First-principles data

We ran r²SCAN+rVV10 on a neutral vacancy on the In sublattice (V_In) (site 2 of 4) in In4Ga4SSe7 (Cm) (periodic cell with 48 atoms) (remark: doubtful) and found that its net spin moment of the cell is 0.103 μB and its largest spin moment on one atom is 0.026 μB.
We ran HSE06 on N substituting for O (site 7 of 9) in TiNbO4 (Cm) (8.33% N) (remark: doubtful: the result may have an error that comes from the set-up or the analysis) and found that its density of states within about 0.4 eV of the Fermi level is 0.027 states/eV per atom.
When the (110) surface plane of Zr5Ru4Ni (P4/mmm) (9.1 Å thick layer) is calculated with HSE06, the density of states within about 0.2 eV of the Fermi level is 0.572 states/eV per atom.
When an In-for-Pt substitution (In_Pt) (next to 3 S and 3 Se) in a sheet of VPt3S4Se4 (1 out of 9) is calculated with r²SCAN+rVV10, the net spin moment of the cell is 2 μB and the largest spin moment on one atom is 1.085 μB.
When Ti3Rh3Pt3CuPd2 (P-1) is calculated with HISS+SOC, the volume is 14.1 Å³ per atom.
When a Cd-for-Co substitution (Cd_Co) in fluorite-type CoSi2 (Fm-3m) (1 out of 16) is calculated with PET-OMat-S (machine-learned potential), the substitution energy is 3.77 eV.
When the (110) surface of Sc4Zr5 (I4/mmm) (20.2 Å film) is calculated with HSE06, the work function is 2.89 eV.
When a neutral Au antisite on the Cu site (Au_Cu) in AuCu (Pmma) (periodic cell with 32 atoms) is calculated with HSE06, the density of states within about 0.4 eV of the Fermi level is 0.217 states/eV per atom.
When a neutral vacancy on the Pt sublattice (V_Pt) (4-fold site) in Sr2Pt3PdAl4 (P-4m2) (periodic cell with 30 atoms) is calculated with TASK, the density of states within about 0.4 eV of the Fermi level is 0.402 states/eV per atom.
When a neutral Te antisite on the Cu site (Te_Cu) (site 1 of 3) in Cu6TaVTe8 (P-4m2) (supercell size: 32 atoms, reference: pure elements) is calculated with r2SCAN (remark: doubtful: it includes the strain energy of another functional's geometry), the formation energy is 3.18 eV.
We ran SevenNet-0 (machine-learned potential) on the (001) surface of BaIr4Ge6 (I-42m) (4.5 Å film) and found that its surface energy is 0.78 J/m².
When the (110) surface plane of TiIrPdCu (F-43m) (10.7 Å thick layer) is calculated with r²SCAN+SOC, the work function is 4.64 eV.
We ran HSE06 on a Br-for-O substitution (Br_O) (site 1 of 4) in K2ZnSi2O6 (C2221) (1 out of 24) and found that its calculated widest gap near the Fermi level is 5.237 eV and its calculated gap between filled and empty levels is 0.000 eV.
We ran r2SCAN on an Al-for-Ge substitution (Al_Ge) (site 9 of 9) in ordered Sn0.4375Ge0.5625 (P1) (1 out of 18) and found that its lattice constant a is 4.252 Å, its lattice constant b is 7.452 Å, its lattice constant c is 14.83 Å, its mean distance from the doped site to its 4 nearest neighbours is 2.620 Å and its change in volume per atom is 0.067 %.
We ran r2SCAN on antifluorite Mg2Si and found that its volume is 21.1 Å³ per atom. Experimentally, it has a volume of 21.22 Å³/atom (diffraction).
When PaCl4 (I41/amd) is calculated with r2SCAN, the largest spin moment on one atom is 1.035 μB.
When a neutral Ba interstitial in Ba2AgZn3Sn4 (P-4m2) (30-atom cell, from the pure elements) is calculated with PET-OMAD-S (machine-learned potential), the formation energy is 3.31 eV.
We ran LDA on the (001) surface of Hf2Zn3 (Cmcm) (8.4 Å film) and found that its density of states within about 0.2 eV of the Fermi level is 1.116 states/eV per atom.
When the (001) surface plane of La2AsSe (I41/amd) (12.1 Å thick layer) is calculated with PBEsol (remark: doubtful), the work function is 2.83 eV.
We ran MS1 on SnSi3CGe3 (R3m) and found that its density of states within about 0.4 eV of the Fermi level is 0.032 states/eV per atom.
We ran DSH on ordered BeSe0.5Te0.5 (I-42d) and found that its calculated widest gap near the Fermi level is 3.337 eV and its calculated gap between filled and empty levels is 3.337 eV.
We ran r2SCAN on the (001) surface of HfTiN2 (I41/amd) (8.7 Å film) and found that its mean distance to the nearest neighbour is 2.109 Å, its distance between the film's outermost nuclei is 6.703 Å and its shortest distance between two atoms is 1.981 Å.
When a neutral Zn vacancy (site 1 of 2) in MgCdZn6O8 (P3m1) (32-atom cell, from the pure elements) is calculated with r²SCAN+rVV10 (remark: doubtful: it includes the strain energy of another functional's geometry), the formation energy is 6.17 eV.
We ran SevenNet-l3i5 (machine-learned potential) on a Lu-for-Ca substitution (Lu_Ca) in davemaoite (CaSiO3) (Pm-3m) (1 out of 8) and found that its substitution energy is -0.06 eV.
When AgBi2O3F (P21/m) is calculated with optPBE-vdW (remark: doubtful: it includes the strain energy of another functional's geometry), the formation energy is -1.36 eV per atom.
When MnGe2 (I4/mcm) is calculated with LDA, the density of states within about 0.4 eV of the Fermi level is 0.763 states/eV per atom, the spin polarisation near the Fermi level is 15.60 % and the largest spin moment on one atom is 1.214 μB.
When a (010)-oriented film of IrCo (~8 Å thick ({0001} of the parent hexagonal lattice)) is calculated with PBEsol, the magnetic moment is 0.74 μB per atom.
When Ti substituting for Zr (site 2 of 2) in CaZr3N4 (P63/mmc) (1 in 18) is calculated with r2SCAN, the substitution energy is 0.58 eV.
When Sn substituting for Al in Cu2AlBS4 (I-4) (1 in 4) is calculated with HSE06, the calculated gap between filled and empty levels is 0.000 eV.
We ran sX-LDA on the (100) surface plane of TaVO5 (P4/n) (13.6 Å thick layer) and found that its calculated smallest direct gap is 3.137 eV.
We ran MACE-MPA-0 (machine-learned potential) on Pt2AgTe3 (P-3m1) and found that its formation energy is -0.32 eV per atom.
We ran PBEsol+SOC on LaPu2B6C3 (R-3m) (remark: not the ground state) and found that its density of states within about 0.4 eV of the Fermi level is 0.861 states/eV per atom, its largest spin moment on one atom is 4.042 μB, its largest orbital moment on one atom, in size is 2.161 μB and its energy of mixing from PuB2C and LaB2C in the R-3m structure is -0.742 meV/atom.